Simulation summary

formula & space group & system & expt. & theory & volume [Å³ per atom] \\
\hline
tetragonal Co2Ti10N5I3 & P-4m2 & - & - & DFT (PBEsol) & 16.6 \\
NaAgSb2 & C2221 & - & - & HSE06 hybrid DFT & 28.0 \\
KGa(CN2)2 & I4/mcm & - & - & r2SCAN meta-GGA & 15.3 \\
triclinic YScTe2SeS & P-1 & - & - & r2SCAN meta-GGA & 27.1 \\
monoclinic CaNi2O4 & P21/m & - & - & r2SCAN meta-GGA & 10.8 \\
tetragonal Ta9W & P4/mmm & - & - & r2SCAN meta-GGA & 17.8 \\
Na2LuS2 & P-3m1 & - & - & vdW-DF-cx & 25.5 \\
famatinite In0.25Ga0.75As & - & - & - & r2SCAN+rVV10 & 23.8 \\
rock-salt hafnium mononitride & - & - & volume = 11.53 Å³/atom (diffraction) & r2SCAN meta-GGA & 11.6 \\
cubic MgAgSn & F-43m & - & - & r2SCAN+rVV10 & 22.4 \\
rhombohedral Ba2Nd7P6 & R-3m & - & - & r2SCAN+rVV10 & 31.0 \\
trigonal Mo2SiSe2S4 & P-3m1 & - & - & optB86b-vdW & 18.8 \\
orthorhombic CaTi2O5 & Pbam & - & - & r2SCANh & 11.7 \\
rhombohedral MgBe4Te4S & R3m & - & - & r2SCAN+rVV10 & 22.5 \\
rhombohedral Cu3TiTe3I & R3m & - & - & r2SCAN+rVV10 & 26.1 \\
trigonal K5Na2Ca2Te3 & P-3m1 & - & - & r2SCAN+rVV10 & 48.6 \\
Ni5ZnAl3Ge & R3m & - & - & r2SCAN meta-GGA & 11.8 \\
tetragonal CaIn2O & P4/nmm & spin-restricted & - & r2SCAN meta-GGA & 20.4 \\
MnGeO4 & Pmc21 & - & - & r2SCAN+U & 10.1 \\
orthorhombic titania & Pbcn & - & TiO2 (P42/mnm): volume = 10.41 Å³/atom (diffraction) & r2SCAN meta-GGA & 10.3 \\
orthorhombic CoTe3 & Pnnm & - & - & r2SCAN+rVV10 & 24.1 \\
rhombohedral YTh4N5 & R-3m & - & - & r2SCAN meta-GGA & 16.8 \\
W2Mo2C3 & P63/mmc & - & - & DFT (PBEsol) & 11.1 \\
cubic Li2PtGe & F-43m & - & - & r2SCAN meta-GGA & 13.5 \\